Computed values

Q: What does DFT-PBE give for rhombohedral ordered Ge0.9Si0.1 (R3m) (biaxially strained by -1.5% in the (10-10) plane)?
A: The energy relative to the unstrained cell is 5.338 meV/atom and the mean in-plane stress, positive in tension is -2.318 GPa.

Task: estimate the SCAN result for a two-dimensional (2D) nanosheet of ordered Sn0.5Ge0.5Bi2Se4 (remark: doubtful).
Answer: ionization energy 5.85 eV

Task: estimate the DFT-PBEsol result for TlAg2I3 (Cmcm).
Answer: lowest optical phonon at the zone centre (negative if imaginary) 18.17 cm⁻¹

Q: What does DFT-PBEsol give for CuCo2O2S2 (Imma) (+1% uniaxial strain along [001], other dimensions held)?
A: The computed band gap is 0.00 eV.

Q: What does PET-OMat-S (machine-learned potential) give for monoclinic ordered HfGe0.5Si0.5O4 (Pm)?
A: The lowest optical phonon at the zone centre (negative if imaginary) is 89.88 cm⁻¹.

Q: What does DFT (LDA) give for trigonal Ga3InAl2N3As3 (P31m) (using the Al2InGa3N3P3 cell parameters)?
A: The density of states within about 0.4 eV of the Fermi level is 0.160 states/eV per atom.

Task: estimate the DFT-PBE result for InGa3Al2N6 (P3m1).
Answer: hole mass (harmonic mean over directions) 0.606 m_e

Task: estimate the optB88-vdW result for orthorhombic NiPtSi2 (Pmn21).
Answer: density of states within about 0.2 eV of the Fermi level 0.269 states/eV per atom

Q: What does PBE+D3(BJ) give for monoclinic NbScP2Br2 (Pm)?
A: The energy of formation is -0.91 eV/atom.

Q: What does PET-MAD-S 1.6 (machine-learned potential) give for orthorhombic ordered Ga0.75Al0.25N (Cmmm)?
A: The volume is 9.1 Å³/atom.

Q: What does PET-MAD-S 1.6 (machine-learned potential) give for Be3Hg2ZnTe6 (P3m1)?
A: The energy of formation is -0.33 eV/atom.

Task: estimate the PET-OMat-S (machine-learned potential) result for alpha-MnS (Fm-3m) (remark: not the ground state).
Answer: volume 15.4 Å³/atom
In experiments on it, the volume is 17.82 Å³/atom (diffraction).